Crystal & Space group & Case & Functional & Average volume per atom [Å3/atom] & measured \\
\hline
rhombohedral germanium monotelluride & - & - & LDA & 25.6 & GeTe (Fm-3m): volume = 27.16 Å³/atom (diffraction) \\
In2Ga3YN6 & P3m1 & - & PET-OMAD-S (machine-learned potential) & 13.8 & - \\
Fe6MnPt & Cmmm & external pressure of 4.5 GPa & PBE & 11.9 & - \\
GdNi & Cmcm & under uniaxial strain of -1.2% in the [001] direction & MACE-MPA-0 (machine-learned potential) & 20.7 & unstrained GdNi (Cmcm): volume = 20.62 Å³/atom (diffraction) \\
BaTaO3 & Pm-3m & - & PBEsol & 13.5 & - \\
Se2SnZn & P4/mmm & - & LDA & 20.2 & - \\
CuAlCl4 & P2/m & - & PBE+D3(BJ) & 20.8 & CuAlCl4 (Pna21): volume = 25.06 Å³/atom (293 K, diffraction) \\
Ni3Sb2Sn2 & Cm & biaxial ε∥ = -1%, (001) plane & LDA & 17.2 & - \\
anti-CdI2-type tungsten semicarbide & - & biaxial ε∥ = -1.6%, (0001) plane & MACE-MPA-0 (machine-learned potential) & 12.4 & - \\
IrPtSi2 & Pmn21 & -2.25% uniaxial strain along [010] & PET-OMat-S (machine-learned potential) & 14.7 & - \\
AgCuGa2O4 & P-6m2 & - & MACE-MPA-0 (machine-learned potential) & 12.0 & - \\
NbW2Si6 & Fmmm & +2% uniaxial strain along [001] & PBEsol & 13.9 & - \\
SnSi4C5 & R3m & +4.5% biaxial strain in the (0001) plane & MACE-MPA-0+D3(BJ) (machine-learned potential) & 12.3 & - \\
GaIn3As4 & Pmm2 & - & revTPSS & 27.1 & - \\
ordered Cd0.5Zn0.5S & P3m1 & - & PBEsol+D3 & 21.2 & - \\
AlB5N6 & P3m1 & under uniaxial strain of -1% in the [1-100] direction & PET-OMat-S+D3(BJ) (machine-learned potential) & 6.6 & - \\
CGe3Si2 & P3m1 & biaxial ε∥ = -0.5%, (0001) plane & PBE & 18.7 & - \\
PdNi & R-3m & -1% uniaxial strain along [11-20] & MEAM (force field) & 13.1 & - \\
cubic perovskite lead metastannate & - & external pressure of 2.5 GPa & MACE-MPA-0 (machine-learned potential) & 13.8 & PbSnO3 (Fd-3m) at ambient pressure: volume = 15.39 Å³/atom (diffraction) \\
ordered W0.25Mo0.75S2 & Pmm2 & - & r2SCAN+D3(BJ) & 17.9 & - \\
Cd2Mg2Se3Te & R3m & - & PBEsol & 28.7 & - \\
Ni3Pt & P2/m & - & MACE-MPA-0 (machine-learned potential) & 12.5 & - \\
As4Cl4P2Pb3 & P3m1 & - & rev-vdW-DF2 & 26.7 & - \\
Al4Ni3Pt & P4/mmm & - & PBEsol & 12.4 & - \\